DFT results

TlSnF3 (Amm2) / r2SCAN+rVV10 / volume 19.6 Å³ per atom
α-PbO / DD-r2SCANH with spin-orbit coupling / theoretical band gap 2.31 eV; vs observed: band gap 1.9 eV (tetragonal alpha-PbO, optical measurement)
Ca3Ga5 (Cmcm) / r2SCAN meta-GGA / spin polarisation of the current, negative for the minority spin 0.0 % / lowest plasma frequency of any direction 2.02 eV / highest plasma frequency of any direction 3.87 eV / resistivity times mean free path 33.0 10⁻¹⁶ Ω m² / resistivity times mean free path, along the best axis 18.9 10⁻¹⁶ Ω m² / resistivity times mean free path, along the worst axis 64.3 10⁻¹⁶ Ω m²
cubic antiperovskite K<sub>3</sub>OBr / r2SCAN+rVV10 / mean mass of the heavier carrier 1.83 mₑ
tetragonal Ti<sub>3</sub>Fe<sub>4</sub>Si (P4/mmm) / r2SCAN meta-GGA / magnetic moment 0.00 μB per atom
beta-pyrochlore CsW<sub>2</sub>O<sub>6</sub> / r2SCAN meta-GGA / width of the hyperbolic range of photon energy 0.00 eV / chroma C* 13 / lightness L* 40 / redness a* -2 / yellowness b* -13 / least plasma energy over polarisations 1.02 eV
orthorhombic TlCuHfSe<sub>3</sub> (Cmcm) / r2SCAN meta-GGA / electron effective mass 0.63 electron masses
monoclinic Ni<sub>2</sub>TiTe<sub>2</sub> (C2/m) / r2SCAN+rVV10 / formation energy -0.52 eV per atom